Within PBEsol, CsCrO2 [Fd-3m] (remark: without LO-TO splitting) is found to have a highest Γ-point phonon frequency of 651 1/cm. Within LDA, the Ru-Co-Pt-Ni compound Ru₃CoPtNi [P4mm, No. 99] (in the unit cell of Fe₃CoPtNi) is found to have a magnetization M of 0.18 μ_B/atom. Within SCAN+rVV10, the V-W-Mo compound V₂W₂Mo₃ [C2/m, No. 12] is found to have a volume per atom of 14.8 Å³/atom. alpha-cristobalite SiO2 [P41212] was studied in BEEF-vdW, where its modulus of rigidity (Hill average) equals 42.01 GPa, its Young's modulus (Voigt–Reuss–Hill average) equals 72.93 GPa, its elastic modulus C11 equals 67.09 GPa, its elastic modulus C12 equals 3.56 GPa and its elastic modulus C13 equals -3.04 GPa. Measurements on it find a shear modulus of 39.1 GPa (α-cristobalite, 298 K, Voigt-Reuss-Hill average), a Young's modulus of 65.2 GPa (low cristobalite), a C11 of 59.4 GPa (Brillouin scattering), a C12 of 3.8 GPa (single crystal, Brillouin scattering) and a C13 of -4.4 GPa (Brillouin scattering). Within PET-OMAD-S (machine-learned potential), Cd3Zn3SeTe5 [P2/m] is found to have a ΔEf of -0.23 eV atom⁻¹. Within BEEF-vdW, TiNb₂TaC₄ (titanium niobium tantalum carbide) [P2/m, No. 10] is found to have a volume per atom of 11.0 Å³/atom. TlGaF₆ (thallium gallium fluoride) [R3̄, No. 148] (in the unit cell of InGaF₆) was studied in r²SCAN (remark: doubtful: two programs disagree under PBEsol), where its ⟨dNN⟩ equals 1.928 angstrom. 1T-platinum disulfide [P3̄m1, No. 164] (+4.5% shear deformation between [112̄0] and [0001]) was studied in HSE06+D3 (remark: doubtful), where its CBM effective mass equals 0.31 m_0. Within PBEsol, YPdSi (yttrium palladium silicide) [P6₃/mmc, No. 194] is found to have a volume per atom of 18.8 Å³/atom. Within r²SCAN, GeTiO₃ [Pm3̄m, No. 221] is found to have a median energy of optical transitions of 4.962 eV. Within PBEsol, Rb₂AuCuTe₂ (rubidium gold copper telluride) [C2/m, No. 12] (remark: without LO-TO splitting) is found to have a highest Γ-point phonon frequency of 274 1/cm. Within PBEsol, Pb₃HgS₄ (lead mercury sulfide) [P4/mmm, No. 123] is found to have a mean density of states in a window of roughly ±0.2 eV centred on EF of 0.105 states/eV per atom. C₄H₁₂F₄O₂S₂Sn₂ [P1̄, No. 2] (pressurized to 4.5 GPa) was studied in HISS+SOC, where its calculated direct band gap equals 5.726 eV. Within LDA, Ti3Ru5 [P4/mmm] (remark: doubtful: it includes the strain energy of another functional's geometry) is found to have a ΔEf of -0.36 eV atom⁻¹. Within PBEsol+SOC, Rh₂CoAs (rhodium cobalt arsenide) [I4/mmm, No. 139] is found to have a mean density of states in a window of roughly ±0.2 eV centred on EF of 0.633 states/eV per atom, a largest local magnetic moment (spin contribution) of 1.561 μB and a max. abs. orbital moment on a single atom of 0.124 μB. Ni₅PtSi₃ (nickel platinum silicide) [Amm2, No. 38] was studied in BLYP (remark: doubtful: it includes the strain energy of another functional's geometry), where its ΔEf equals -0.34 eV atom⁻¹. Within r²SCAN, Ti2PtSiGe [Pmc21] is found to have a volume per atom of 15.2 Å³/atom. Within SevenNet-l3i5 (machine-learned potential), the Zr-Fe-Cd compound Zr₆FeCd₅ [Immm, No. 71] is found to have a lowest zone-center optical phonon frequency (negative if imaginary) of -38.31 1/cm. Within PBEsol, the U-Mn compound U₂Mn [P6/mmm, No. 191] is found to have a lowest zone-center optical phonon frequency (negative if imaginary) of 78.72 1/cm. Within HSE06@PBE, HfSnO₄ (hafnium tin oxide) [Pmn2₁, No. 31] (uniaxial [001] strain of +2%) is found to have a calculated direct band gap of 4.082 eV. Within PBEsol, ZrTe3 [P4/nmm] is found to have a volume per atom of 27.7 Å³/atom. Measurements on ZrTe3 (P21/m) find a volume of 28.95 Å³/atom (293 K, diffraction). Mg₂PdO₄ (magnesium palladium oxide) [Cmmm, No. 65] was studied in MACE-MPA-0 (machine-learned potential) (remark: without LO-TO splitting), where its highest Γ-point phonon frequency equals 482 1/cm. Within PBEsol, the Mg-Rh-Al compound MgRh₄Al₃ [Cmmm, No. 65] (biaxially strained by +1.5% in the (001) plane) is found to have a mean density of states in a window of roughly ±0.2 eV centred on EF of 0.184 states/eV per atom, an E(ε) − E(0) of 6.301 meV/atom and an average in-plane stress (tensile positive) of 5.140 GPa. ordered Mg₀.₂Hg₀.₈S₀.₄Se₀.₆ [R3m, No. 160] was studied in PET-OMat-S (machine-learned potential) (remark: without LO-TO splitting), where its highest Γ-point phonon frequency equals 280 1/cm. Within SCAN+rVV10, PbCrF6 [Fm-3m] is found to have a magnetization M of 0.25 μ_B/atom. CuBeSe₂ (copper beryllium selenide) [I4̄2d, No. 122] (uniaxial [110] strain of -0.5%) was studied in WC, where its calculated E_gap equals 0.00 eV. Co7Ni3 [C2/m] was studied in LDA (remark: doubtful: it includes the strain energy of another functional's geometry), where its ΔEf equals 0.04 eV atom⁻¹. Within HSE06, SnGe5 [P21/m] (+1.5% biaxial strain in the (001) plane, other dimensions held) is found to have a calculated E_gap of 0.00 eV. Within r²SCAN, Zn₅Mn₂Sb (zinc manganese antimonide) [I4mm, No. 107] (remark: not the ground state) is found to have a mean density of states in a window of roughly ±0.2 eV centred on EF of 0.452 states/eV per atom and a largest local magnetic moment (spin contribution) of 3.930 μB. SrRuFeO₆ (strontium ruthenium iron oxide) [P3̄1c, No. 163] was studied in MACE-MPA-0 (machine-learned potential), where its speed of sound (shear waves, polycrystal) equals 2.566 km s⁻¹ and its θD^el equals 353.3 K. TaGe2 [Pnma] was studied in SOGGA (remark: doubtful: it includes the strain energy of another functional's geometry), where its ΔEf equals -0.29 eV atom⁻¹. ordered Sn₀.₁Ge₀.₁Si₀.₈ [Imm2, No. 44] (uniaxial [001] strain of +1%) was studied in HSE06, where its unit cell dimension a equals 3.919 angstrom, its unit-cell parameter b equals 3.919 angstrom, its c-axis lattice parameter equals 28.20 angstrom, its density ρ equals 3.190 g/cm³, its ⟨dNN⟩ equals 2.393 angstrom and its shortest Ge–neighbor distance in the first coordination shell equals 2.410 angstrom.